formula & symmetry & case & functional & remark & result & experiment \\
\hline
rhombohedral BaTiO₃ & - & - & rigid-ion Morse (force field) & doubtful: this method may have relaxed the cell to another structure than the given one & cell volume per atom 12.8 Å^3/atom & volume = 12.84 Å³/atom (diffraction) \\
HfO2 & P42/nmc & (100) surface, 10.8 Å film & HSE06@PBE & - & VBM depth below vacuum 7.11 eV & - \\
Pb2SSe & R-3m & (11-20) surface, 10.6 Å film & DFT-HSE06 & - & calculated smallest valence-to-conduction band gap at the same k-point 0.473 eV & bulk PbS0.5Se0.5 (alloy, Fm-3m): band gap = 0.33 eV (300 K) \\
2H-WTe₂ & - & two-dimensional structure, 2-layer & DFT (LDA) & - & electron band mass 0.30 mₑ & - \\